Calculated properties

Calculations on Gd1 Ir1 Pt1 in Imma with r2SCAN yield a maximum local moment m<sub>max</sub> of 7.12 Bohr magnetons, a magnetization of 1.51 T, an unsigned degree of spin polarisation at E<sub>F</sub> of 5 % and an energy change from FM to the most stable non-FM ordering of 13 meV per magnetic atom.
With PBE, we obtain for Li2MnGe in Fm-3m a net magnetization of 1.05 μ_B/atom.
Calculations on As2 Cd1 Si1 in C222 with r2SCAN yield a ΔH<sub>f</sub> of -0.17 eV atom⁻¹. As measured, As2 Cd1 Si1 (I-42d) has a formation enthalpy of -74.5 kJ/mol.
With r2SCAN, we obtain for Fe3C-type Pd<sub>3</sub>Si (treated as non-magnetic) an atomic volume of 14.5 Å³/atom.
With r2SCAN, we obtain for As1 Be1 Ga1 Te1 in P1 an atomic volume of 22.7 Å³/atom.
Calculations on Ag1 As1 Si1 in R3m with r²SCAN+rVV10 yield a net magnetization of 0.00 μ_B/atom.
With r2SCAN, we obtain for TlLu(SeO3)2 in P-3m1 a calculated density of 4.99 g/cm³, a ΔE vs. competing phases of 50 meV atom⁻¹ and a cohesive energy E<sub>c</sub> of 4.47 eV atom⁻¹.
With r²SCAN+U, we obtain for Cr1 O6 Ru1 Sr2 in I4/m a maximum local moment m<sub>max</sub> of 2.25 Bohr magnetons, a magnetization of 0.00 T and an energy change from FM to the most stable non-FM ordering of -236 meV per magnetic atom.
With PBE, we obtain for Se9 Sn1 in C2 a calculated energy gap of 0.29 eV.
Calculations on AgFeSe2 in R3m with r²SCAN+rVV10 yield an atomic volume of 23.8 Å³/atom.
With r²SCAN+rVV10, we obtain for Hg3SbAsS3 in P3 a ΔH<sub>f</sub> of -0.15 eV atom⁻¹.
Calculations on B1 Be2 F2 K1 O3 in R32 with r2SCAN yield an atomic volume of 11.6 Å³/atom. Measurements on B1 Be2 F2 K1 O3 (R32) find a volume of 11.78 Å³/atom (diffraction).
Calculations on I3 O1 Sr2 in I4/m with r²SCAN+rVV10 yield a ΔH<sub>f</sub> of -1.91 eV atom⁻¹.
With r²SCAN+D4, we obtain for HfH2(BH4) in Pban a calculated density of 5.95 g/cm³, a ΔE vs. competing phases of 105 meV atom⁻¹ and an electronic density of states at the Fermi level N(E<sub>F</sub>) of 0.15 per eV per atom.
With r²SCAN+U, we obtain for Fe2 O7 P2 in P-1 a calculated density of 3.85 g/cm³.
With r²SCAN+rVV10, we obtain for Li1 Mo1 O6 Ta1 in P2<sub>1</sub>2<sub>1</sub>2 a calculated density of 6.11 g/cm³, a ΔE vs. competing phases of 10 meV atom⁻¹ and a cohesive energy E<sub>c</sub> of 6.26 eV atom⁻¹.
With r²SCAN+rVV10, we obtain for H4 Pd1 Sr2 in R3m an atomic volume of 16.5 Å³/atom.
With r2SCAN, we obtain for Al7 Mn8 Si9 in P4mm an atomic volume of 11.8 Å³/atom.
Calculations on hexagonal Gd2O3 in P-3m1 with r²SCAN+rVV10 yield an atomic volume of 14.0 Å³/atom. When Gd2O3 (Ia-3) is measured, the volume is 15.70 Å³/atom (diffraction).
With r2SCAN, we obtain for O6 Ra2 Sr1 W1 in I4/m a net magnetization of 0.00 μ_B/atom.
Calculations on Ca1 Si3 in I4/mmm with r2SCAN yield an atomic volume of 18.5 Å³/atom.
With r2SCAN, we obtain for Ge1 O4 Sr2 in P2<sub>1</sub>/c a net magnetization of 0.00 μ_B/atom.
With r2SCAN, we obtain for Mg4 Ni6 Zr5 in Amm2 a calculated density of 5.89 g/cm³, a ΔE vs. competing phases of 37 meV atom⁻¹, a cohesive energy E<sub>c</sub> of 4.52 eV atom⁻¹ and an electronic density of states at the Fermi level N(E<sub>F</sub>) of 0.74 per eV per atom.
With HSE06, we obtain for Tl3BiTe3 in R3c a calculated energy gap of 1.01 eV.